Calculated properties

| Crystal | Symmetry | Case | Method | Remark | Result | experimental value |
|---|---|---|---|---|---|---|
| cubic tantalum(IV) carbide | - | uniaxially strained by +3% along [110] | DFT-PBEsol | doubtful | energy relative to the unstrained cell 13.76 meV/atom | - |
| Ga2TaAsO8 | Cmmm, no. 65 | - | vdW-DF3-opt1 | - | theoretical smallest direct gap 1.202 eV | - |
| cubic Laves phase NbCr2 | - | uniaxially strained by -1.6% along [001] | HISS+SOC | - | volume 13 Å³/atom | unstrained NbCr2 (Fd-3m): volume 14.13 Å³/atom (diffraction) |
| B2NP | P-4m2 | +1% biaxial strain in the (001) plane | GFN1-xTB (tight binding) | - | energy relative to the unstrained cell 2.597 meV/atom; mean in-plane stress, positive in tension 4.614 GPa | - |